Sr2Hf(CN2)4 in C2/m by r2SCAN meta-GGA => density 3.47 g/cm^3, E_compound − E_competing phases 11 meV/atom, atomization energy per atom 6.06 eV atom⁻¹
TlLaMo2O8 in #82 by r2SCAN meta-GGA => formation enthalpy -2.43 eV atom⁻¹
monoclinic indium niobate by r2SCAN with independent particles and G0W0's gap, at 315 nm => refractive-index anisotropy Δn at 315 nm (when below the direct energy gap) 0.122, sub-direct-gap refractive index n(315 nm) 2.36
BSeCl in #38 by HSE06 hybrid DFT => computed band gap 2.74 eV
BaMg2Si2 in #139 by r2SCAN meta-GGA => computed band gap 0.00 eV
ZrBeP in #194 by PBEsol, at 300 K with vibrations => mean atomic volume at T = 300 K from the PBEsol functional with lattice vibrations 13.52 A^3/atom
ScBe2C2 in #164 by r2SCAN meta-GGA => magnetization M 0.00 μB/atom
Ti2CuH3 in #129 by r2SCAN meta-GGA => mean atomic volume 8.6 A^3/atom
WMoSe4 in P-6m2 by HSE06+D3 => computed smallest valence-to-conduction band separation at the same k-point 1.86 eV, computed fundamental gap including spin–orbit effects 1.06 eV, density 8.74 g/cm^3, E_compound − E_competing phases 1 meV/atom; vs measured: Mo0.5W0.5Se2 (monolayer, P63/mmc): optical gap = 1.65 eV (monolayer, 12 K, photoluminescence); WMoSe4 (alloy, P63/mmc): smallest direct gap = 1.6 eV (80 K, reflectance)
CsU2Se6 in #71 by r2SCAN+rVV10 => formation enthalpy -1.38 eV atom⁻¹
strontium zinc oxide in #62 by r2SCAN meta-GGA => direction-averaged CLTE at 300 K (full QHA with r2SCAN) 12.1 10⁻⁶/K, fraction of the positive thermal expansion cancelled by negative-Grüneisen phonons at 300 K (r2SCAN) 3 %, r2SCAN-calculated average linear TEC mismatch with a 17 × 10⁻⁶ K⁻¹ target at T = 300 K 5.5 10⁻⁶/K
BaMgGeBi in #139 by r2SCAN+rVV10 => optical transmission window width above the lowest-energy plasmon 0.00 eV, spectral bandwidth of optical hyperbolicity 1.10 eV, C*ab 28, CIELAB lightness 64, CIE a* 28, b* (yellowness/blueness) -5
ZrMoGe in #139 by r2SCAN meta-GGA => density 8.11 g/cm^3, E_compound − E_competing phases 36 meV/atom, atomization energy per atom 5.68 eV atom⁻¹, density of states at the Fermi level 0.55 per eV per atom
magnesium tungstate in #12 by r2SCAN+rVV10 => density 6.89 g/cm^3, E_compound − E_competing phases 47 meV/atom, atomization energy per atom 6.25 eV atom⁻¹; vs measured: MgWO4 (P2/c): density = 6841 kg/m³, or 6.841 g/cm³
CsPd2As2 in P4/mmm by r2SCAN meta-GGA => mean atomic volume 25.9 A^3/atom
Li2NiMnO4 in #10 by a learned potential, at 300 K with vibrations, on a structure that the potential relaxed and DFT didn't => vibrationally corrected equilibrium volume at 300 K (machine learning interatomic potential) 8.64 A^3/atom
MnZnB4 in Pbam by a learned potential, at 300 K with vibrations, on a structure that the potential relaxed and DFT didn't => vibrationally corrected equilibrium volume at 300 K (machine learning interatomic potential) 8.78 A^3/atom
Cs4MgGe3Cl12 in #160 by r2SCAN+rVV10 (remark: without LO-TO splitting) => highest optical phonon frequency at Γ 305 cm⁻¹
Cu2CdBr4 in I-4 by r2SCAN meta-GGA => static dielectric constant used in the polaron calculation 7.1
InRhCl6 in #149 by HSE06 hybrid DFT => computed band gap 3.48 eV
cadmium indium selenide in #121 by r2SCAN+rVV10, with polar phonons by Feynman's polaron => electron large-polaron effective mass 0.142 m_e, phonon-renormalized hole mass (Fröhlich polaron) 0.680 m_e
HfZrSeS5 in #6 by r2SCAN+rVV10 (remark: or more) => electron effective mass in the heaviest direction 50 m_e, hole effective mass in the heaviest direction 50 m_e
kagome potassium vanadium antimonide, compare: mixture by PBEsol against the same mixture => ΔE vs. competing-phase mixture (PBEsol) -48 meV/atom
Zr3Sb in I-4 by DFT (PBEsol) => current spin polarization (I_maj − I_min)/(I_maj + I_min) 0.0 %
KLi2LaSb2 in P-3m1 by r2SCAN+rVV10 => computed smallest valence-to-conduction band separation at the same k-point 1.50 eV
MgZnGeSe4 in #82, temperature: 300, carriers: holes, doping: 19 by strained cells' stresses (r2SCAN+rVV10) => longitudinal elastic constant supplied to AMSET 60 GPa
BaCd2Pb2 in I4/mmm by r2SCAN meta-GGA => mean atomic volume 31.7 A^3/atom
Ti2O3(C2O4) in #12, gap: HSE06, wavelength: 589, thickness: 500 by r2SCAN+rVV10 with independent particles and HSE06's gap => ε∞ (IPA) 4.02
ZrMoP in #189 by PBEsol, fully quasi-harmonic => fully quasi-harmonic average linear thermal expansivity at 300 K using the PBEsol functional 6.7 10⁻⁶/K
La4Pt2Au in #15 by r2SCAN meta-GGA => magnetization M 0.00 μB/atom
BaYAgSe3 in Cmcm by r2SCAN+rVV10 => density 5.92 g/cm^3, E_compound − E_competing phases -22 meV/atom, atomization energy per atom 4.79 eV atom⁻¹
Pt5InP in #123 by DFT (PBEsol) => phonon-limited resistivity along the most conductive direction at 300 K 12.87 μΩ-cm, ρ_max/ρ_min over crystal directions 1.41, phonon contribution to the electrical resistivity at 77 K (Ziman formula) 3.05 μΩ-cm, temperature coefficient of the phonon-limited resistivity at 300 K 0.35 % per K, Drude relaxation time at 300 K 27.1 fs, ħω_p (PBEsol) 3.37 eV